Task: estimate the r2SCAN result for monoclinic GePd4Si3 (space group Pm, #6).
Answer: mean Bader charge (Pd) -0.55 e, mean Bader charge (Ge) 0.34 e and mean Bader charge (Si) 0.62 e

Q: What does r2SCAN give for Sc4ZnS2 (space group Cmcm)?
A: The states at the Fermi level per eV per atom of its element (Sc 3d) is 1.07, the states at the Fermi level per eV per atom of its element (Zn 3d) is 0.021 and the states at the Fermi level per eV per atom of its element (S 3p) is 0.056.

Q: What does HSE06 give for tetragonal CuMg6ZnO8 (copper magnesium zinc oxide) (space group P4/mmm, #123)?
A: The calculated band gap is 0.79 eV.

Task: estimate the r2SCAN result for GdYCu2O4 (space group P-3m1).
Answer: distance to the next valence band of its spin 0.00 eV

Task: estimate the r2SCAN+rVV10 result for molybdenite (molybdenum(IV) sulfide) (space group P63/mmc, #194).
Answer: elastic constant (C11) 230 GPa, elastic constant (C12) 62.9 GPa, elastic constant (C13) 14.2 GPa, elastic constant (C33) 38.5 GPa and elastic constant (C44) 9.7 GPa
Experiment gives it a C11 of 238 GPa, a C13 of 23 GPa, a C33 of 55.19 GPa (Raman interlayer breathing modes) and a C44 of 18.1 GPa (extrapolated to the bulk, at room temperature, by Raman spectroscopy of interlayer modes, on thin flakes of 2 to 13 layers).

Q: What does r2SCAN give for orthorhombic Ni3Si2 (nickel silicide) (space group Cmcm, #63)?
A: The electrons per atom (filled shells, Ni 3d) is 8.9, the band centre from the Fermi level (filled shells, Ni 3d) is -2.58 eV, the electrons per atom (filled shells, Si 3p) is 3.0 and the band centre from the Fermi level (filled shells, Si 3p) is -4.99 eV.

Task: estimate the r2SCAN result for orthorhombic Ba-Ni-Ga compound Ba3Ni3Ga8 (space group Immm, #71).
Answer: resistivity times mean free path along worst axis 32.7 ×10⁻¹⁶ Ω m²

Q: What does r2SCAN give for Ba3Sn5 (space group Cmcm)?
A: The interband ε2 (3 eV) is 13 and the interband ε2 (5 eV) is 5.7.

Q: What does HSE06 give for Mn3AsO8 (space group P63mc)?
A: The calculated gap of one spin is 4.62 eV.

Q: What does r2SCAN shifted to the HSE06 gap with spin–orbit coupling give for tetragonal MgIn2Te4 (magnesium indium telluride) (space group I-4, #82)?
A: The refractive index at long wavelengths is 2.77, the electronic permittivity is 7.68, the refractive index at 589 nm is 3.30, the birefringence at long wavelengths is 0.020, the birefringence at 589 nm is 0.024 and the onset of direct absorption at 1 per μm is 1.83 eV.

Q: What does r2SCAN+rVV10 give for monoclinic C4H6PtS6 (space group P21/c, #14)?
A: The volume is 14.5 Å³ per atom.
Experimentally, C4H6PtS6 (P21/c) has a volume of 14.90 Å³/atom (100 K, diffraction).

Task: estimate the r2SCAN result for orthorhombic Ca-Zn compound Ca3Zn (space group Pnma, #62).
Answer: mean Bader basin volume (Ca) 22.6 Å³ and mean Bader basin volume (Zn) 69.9 Å³